Computed values

According to r2SCAN+D3, B3 aluminum monophosphide has a volume per atom of 20.3 A^3/atom. According to optB88-vdW, cubic scandium(III) fluoride has a volume per atom of 16.5 A^3/atom. When ScF3 (Pm-3m) is measured, the volume is 16.15 Å³/atom (300 K, diffraction). According to GGA-PBEsol, α-manganese monoarsenide has a volume per atom of 14.7 A^3/atom. In experiments on MnAs (Pnma), the volume is 16.73 Å³/atom (diffraction). According to BEEF-vdW, skutterudite cobalt triphosphide has a volume per atom of 14.5 A^3/atom. In the lab, CoP3 (Im-3) shows a volume of 14.33 Å³/atom (diffraction). According to r2SCAN0, Bi2CdS4 (C2/m) has a volume per atom of 25.4 A^3/atom. At the GGA-PBE level, CdI2-type manganous iodide shows a volume per atom of 38.6 A^3/atom. At the optB86b-vdW level, ScRh3 (Pm-3m) shows a volume per atom of 14.8 A^3/atom. Experimentally, it has a volume of 14.81 Å³/atom (diffraction). At the PBE0 level, Al4 Ba1 Se7 (Pc) shows a volume per atom of 26.9 A^3/atom. When Al4 Ba1 Se7 (Pc) is measured, the volume is 25.32 Å³/atom (93 K, diffraction).